rhombohedral Mg₂YNi₉ (R-3m, rhombohedral) | DFT-PBE | formation energy -0.3 eV per atom
orthorhombic CdSn₂O₅ (Cmcm, orthorhombic) | DFT-PBEsol | theoretical Eg 0.3 eV
tetragonal CoNiF₆ (P4₂nm, tetragonal) | DFT-r2SCAN | net magnetization 0.4 μB per atom
PtS (P42/mmc), -3% biaxial strain in the (100) plane | MACE-MPA-0 (machine-learned potential) | strain energy per atom 27.91 meV/atom | mean biaxial stress (tension positive) -8.128 GPa
Ga₂SeTe₂, sheet, on the lattice of Sb2SeTe2 | DFT-PBE | electronic density of states near the Fermi level (within about 0.2 eV) 0.673 states/eV per atom
hexagonal CsVSiO₄ (P6₃, hexagonal) | PBE+U | max. atomic spin moment ms 1.860 μB
tetragonal Ag₂PbSnSe₄ (I-4, tetragonal), +1.12% shear strain between [110] and [001] | PBE+D3(BJ) (remark: doubtful) | conduction-band effective mass 0.42 m_0
rhombohedral Mg₂PCl (R3m, rhombohedral) | DFT-PBEsol | modulus of rigidity (Hill average) 11.23 GPa | isotropic Young's modulus in the Voigt–Reuss–Hill (VRH) scheme 30.25 GPa | C11 73.88 GPa | C12 44.21 GPa | C13 18.62 GPa
orthorhombic BAl₃As₄ (Amm2, orthorhombic), Amm2 order | DFT-PBEsol | a-axis length 3.842 angstrom | unit cell dimension b 7.747 angstrom | lattice constant c 11.02 angstrom | theoretical density 3.962 g/cm^3 | ⟨dNN⟩ 2.276 angstrom
trigonal GaIn₅P₃As₃ (P3m1, trigonal) | PET-OMat-S (machine-learned potential) | lowest optical phonon frequency at Γ (imaginary shown as negative) 30.76 cm⁻¹
orthorhombic W₂GeSiO₈ (Cmm2, orthorhombic) | MACE-MPA-0 (machine-learned potential) | B0 203 GPa
monoclinic PdN₆H₁₂O₄ (C2/m, monoclinic) | rev-vdW-DF2 | electronic density of states near the Fermi level (within about 0.4 eV) 0.249 states/eV per atom
Pt3PdGeSi3 (Pm), +3% biaxial strain in the (010) plane, other dimensions held | PET-OMAD-S (machine-learned potential) | strain energy per atom 28.79 meV/atom | mean biaxial stress (tension positive) 9.452 GPa
orthorhombic NbTi₃O₈ (C222, orthorhombic) | DFT-r2SCAN | max. atomic spin moment ms 0.243 μB
Fe2Co4PbSi (R-3m), +1% biaxial strain in the (0001) plane | DFT-PBE | ε⊥ (normal to the (0001) plane) -1.222 %
rock-salt lithium hydride, -3.6% biaxial strain in the (111) plane | MACE-MPA-0 (machine-learned potential) | volume 7 Å3/atom [experiment: unstrained LiH (Fm-3m): volume = 8.45 Å³/atom (diffraction)]
rhombohedral Nb₃Mo₃Al₂ (R32, rhombohedral), -1% biaxial strain in the (0001) plane | PET-OMat-S (machine-learned potential) | strain energy per atom 2.631 meV/atom | mean biaxial stress (tension positive) -2.613 GPa
nitratine (sodium nitrate), at 8 GPa | DFT-PBEsol (remark: doubtful) | conduction-band effective mass 2.74 m_0
InCl3, sheet | r²SCANh | theoretical smallest direct gap 5.193 eV
monoclinic AlB₄N₄As (Cm, monoclinic) | GFN1-xTB (tight binding) | B0 43 GPa
Mn5Co4Pt (P4/mmm) | revTPSS (remark: doubtful: it includes the strain energy of another functional's geometry) | formation energy -0.1 eV per atom
tetragonal lanthanum tantalate (P-4m2, tetragonal), on the lattice of LuTaO4 | DFT-PBEsol | hole effective mass (harmonic mean over directions) 1.052 m_0
cubic ThCo₂ (Fd-3m, cubic) | DFT (LDA) | electronic density of states near the Fermi level (within about 0.2 eV) 1.159 states/eV per atom
monoclinic MnCdCu₄Si₂Se₈ (Pm, monoclinic) | DFT-PBEsol | theoretical density 5.348 g/cm^3 | ⟨dNN⟩ 2.355 angstrom | a-axis length 6.481 angstrom | unit cell dimension b 7.905 angstrom | lattice constant c 6.725 angstrom | ∠(a, c) of the conventional cell 90.04 deg
orthorhombic CaSrTi₂O₆ (Pmm2, orthorhombic) | PBE+U | volume 12 Å3/atom
gallium arsenide, -1.2% biaxial strain in the (110) plane | DFT-PBE | theoretical density 5.150 g/cm^3 | ⟨dNN⟩ 2.467 angstrom | shortest As–X distance (X in the first shell) 2.467 angstrom | d_max from As to its first coordination shell 2.482 angstrom | ε⊥ (normal to the (110) plane) 0.652 % [experiment: unstrained GaAs (zincblende, F-43m): density = 5.31 g/cm³ (300 K)]
orthorhombic Pb₄SSeTe₂ (Pmm2, orthorhombic), +1.6% biaxial strain in the (001) plane | GFN1-xTB (tight binding) | strain energy per atom 6.370 meV/atom | mean biaxial stress (tension positive) 2.266 GPa
B2 AuZn (Pm-3m, cubic), -2.4% biaxial strain in the (001) plane | SevenNet-0 (machine-learned potential) (remark: without LO-TO splitting) | ω_max(Γ) 116 cm⁻¹
orthorhombic Al₂TeO₆ (Cmmm, orthorhombic) | MACE-MPA-0+D3(BJ) (machine-learned potential) | volume 10 Å3/atom
1T-palladium ditelluride, at 1.5 GPa | DFT-PBE | volume 24 Å3/atom [experiment: PdTe2 (P-3m1) at ambient pressure: volume = 23.90 Å³/atom (113 K, diffraction)]
orthorhombic magnesium germanium nitride (Pna2₁, orthorhombic), -2.25% biaxial strain in the (001) plane, other dimensions held | PBEsol+D3 | conduction-band effective mass 0.25 m_0
GeBi3SbS7 (P3m1), -2% biaxial strain in the (0001) plane | WC | hole effective mass (harmonic mean over directions) 0.412 m_0